Within r²SCAN, monoclinic CsNa2TlCl4 in P2/m, #10 is found to have a density of 3.740 g/cm³, a mean distance to the nearest neighbour of 2.965 Å, a lattice constant a of 7.384 Å, a lattice constant b of 4.248 Å, a lattice constant c of 7.823 Å and a β of the conventional cell of 108.2 °.
tetragonal WRu3Al2 in P4/mmm, #123 (+1% (100) biaxial strain) was studied in HSE06, where its lowest optical phonon at the zone centre (negative if imaginary) equals 108.2 cm⁻¹.
CdI2-type HfSe2 (-2.4% (0001) biaxial strain) was studied in r2SCAN+D3(BJ), where its lowest optical phonon at the zone centre (negative if imaginary) equals 105.3 cm⁻¹, its mean lattice thermal conductivity at 300 K equals 10.50 W/(m K), its lattice thermal conductivity across the c axis at 300 K equals 14.81 W/(m K) and its mean lattice thermal conductivity at 300 K with a single isotope of each element equals 10.65 W/(m K).
tetragonal BaSrZr2O6 in I-42m, #121 was studied in r2SCAN+D3(BJ)-ATM, where its mean electronic relative permittivity equals 4.373, its long-wavelength refractive index (mean over directions) equals 2.091 and its birefringence (extraordinary less ordinary index) equals 0.021.
Within PET-OMAD-S (machine-learned potential), triclinic WAlS3O in P-1, #2 (remark: doubtful: the cell and its end members may not have kept one structure) is found to have an energy of mixing from WAlO4 and WAlS4 in the P21/c structure of 159.8 meV/atom.
Within r²SCAN, orthorhombic Sr2SnS4 in Ama2, #40 is found to have a volume of 27 Å³ per atom. In the lab, it shows a volume of 26.61 Å³/atom (diffraction).
orthorhombic BaAgAuS2 in Cmme, #67 was studied in HSE06, where its theoretical band gap equals 1.6 eV.
Within HSE06, trigonal RbLiZrF6 in P312, #149 (in the unit cell of CsLiZrF6) is found to have a theoretical smallest direct gap of 9.219 eV.
Ti2RhAl3 in P3m1 was studied in LDA, where its density of states within about 0.2 eV of the Fermi level equals 0.660 states/eV per atom.
tetragonal Mg2SiTe4 in I-42m, #121 was studied in HSE06, where its theoretical band gap equals 2.4 eV.
La4CSeS2 in P2/m was studied in PET-MAD-S 1.6 (machine-learned potential), where its formation energy equals -1.9 eV per atom.
tetragonal CsRb3Se2 in P-4m2, #115 was studied in HSE06, where its lowest optical phonon at the zone centre (negative if imaginary) equals 41.17 cm⁻¹.